[mBJ] wurtzite ZnS in P63mc: hole eff. mass (directional harmonic avg.) = 0.605 mₑ [lab value: hole mass = 0.49 m_e (in the basal plane, top)]
[PBEsol] beta-GaAlO3 in C2/m, -3% uniaxial strain along [010]: hole eff. mass (directional harmonic avg.) = 3.836 mₑ
[LDA] cadmium gallium oxide in #9: hole eff. mass (directional harmonic avg.) = 0.875 mₑ
[PBE+D3(BJ)] Sn2S3Se in #8, (100) in-plane biaxial strain of +2.4%, no out-of-plane cell relaxation (remark: doubtful): hole eff. mass (directional harmonic avg.) = 1.244 mₑ
[LDA] Mg2CdSnO4 in #99 (remark: doubtful: the gap is so narrow that the bands may be inverted): hole eff. mass (directional harmonic avg.) = 1.405 mₑ
[PBEsol] Cs2Pb2Cl3Br3 in #115: hole eff. mass (directional harmonic avg.) = 0.189 mₑ
[r2SCAN] Sr3AlAs3 in #64: hole eff. mass (directional harmonic avg.) = 0.539 mₑ
[PBEsol] MgCd2HgTe4 in #8, under uniaxial strain of +2.4% in the [001] direction: hole eff. mass (directional harmonic avg.) = 0.162 mₑ, elastic strain energy = 2.229 meV per atom, uniaxial stress (+ tensile, − compressive) = 0.934 GPa
[PBE+D3(BJ)] KYInTaO6 in #99 (remark: doubtful): hole eff. mass (directional harmonic avg.) = 1.786 mₑ
[PBEsol] Cs2LiVO4 in #36 (remark: doubtful): hole eff. mass (directional harmonic avg.) = 4.293 mₑ
[mBJ] rutile (titania): hole eff. mass (directional harmonic avg.) = 2.473 mₑ [lab value: TiO2 (anatase, I41/amd): hole mass = 0.8 m_e (298 K)]
[revPBE] sodium zinc orthosilicate in #7 (remark: doubtful): hole eff. mass (directional harmonic avg.) = 4.978 mₑ
[GLLB-SC] Ga4Se3S, ultrathin sheet (remark: doubtful): hole eff. mass (directional harmonic avg.) = 2.715 mₑ
[r²SCAN+D4] Ga3AlO6 in R3, -0.8% biaxial strain in the (0001) plane: hole eff. mass (directional harmonic avg.) = 1.409 mₑ, elastic strain energy = 1.881 meV per atom, mean in-plane stress σ∥ (positive = tensile) = -4.229 GPa
[LDA] defect chalcopyrite cadmium selenogallate, (001) biaxial strain, ε = +4.5%: hole eff. mass (directional harmonic avg.) = 0.283 mₑ, elastic strain energy = 12.70 meV per atom, mean in-plane stress σ∥ (positive = tensile) = 1.741 GPa
[GFN1-xTB (tight binding)] W3MoSe8 in #44, (001) in-plane biaxial strain of +1%, no out-of-plane cell relaxation: hole eff. mass (directional harmonic avg.) = 0.855 mₑ, elastic strain energy = 1.534 meV per atom, mean in-plane stress σ∥ (positive = tensile) = 1.237 GPa
[PBEsol] fluorite calcium difluoride: hole eff. mass (directional harmonic avg.) = 1.880 mₑ
[PBE] Li2TaNbS6 in #146: hole eff. mass (directional harmonic avg.) = 0.823 mₑ
[r2SCAN] Ba4Y2ScInSe10 in #8: hole eff. mass (directional harmonic avg.) = 0.520 mₑ
[optB88-vdW] YTaIBr7 in #1 (remark: doubtful): hole eff. mass (directional harmonic avg.) = 1.297 mₑ
[r2SCAN] LuYAl2O6 in #123: hole eff. mass (directional harmonic avg.) = 0.761 mₑ
[r2SCAN] Cd2TeSe in #115, (110) biaxial strain, ε = -1.2%: hole eff. mass (directional harmonic avg.) = 0.217 mₑ, elastic strain energy = 1.221 meV per atom, mean in-plane stress σ∥ (positive = tensile) = -0.512 GPa
[PBEsol] ZrSi3O8 in P-4m2, -1.5% biaxial strain in the (001) plane (remark: doubtful): hole eff. mass (directional harmonic avg.) = 1.823 mₑ
[PBE+D3(BJ)] Al3GaO6 in #8, (010) in-plane biaxial strain of -4.5%, no out-of-plane cell relaxation (remark: doubtful): hole eff. mass (directional harmonic avg.) = 3.145 mₑ
[SCAN] scheelite SrWO4 in I41/a: hole eff. mass (directional harmonic avg.) = 2.475 mₑ
[BLYP] Y2InGaO6 in #187, at the lattice parameters of Sc2InGaO6: hole eff. mass (directional harmonic avg.) = 1.290 mₑ
[PBE] MgZnW2O8 in #3: hole eff. mass (directional harmonic avg.) = 2.414 mₑ
[PBE] Pb3CdSe4 in #12: hole eff. mass (directional harmonic avg.) = 0.240 mₑ
[rSCAN] InB3N4 in #215 (remark: doubtful): hole eff. mass (directional harmonic avg.) = 0.916 mₑ
[PBE] Sc5Al3N8 in P3m1: hole eff. mass (directional harmonic avg.) = 6.748 mₑ
[r2SCAN] Sr2ZrTiO6 in #123 (remark: doubtful): hole eff. mass (directional harmonic avg.) = 1.290 mₑ
[PBE+U] Sn2ZrTiO6 in #225: hole eff. mass (directional harmonic avg.) = 0.395 mₑ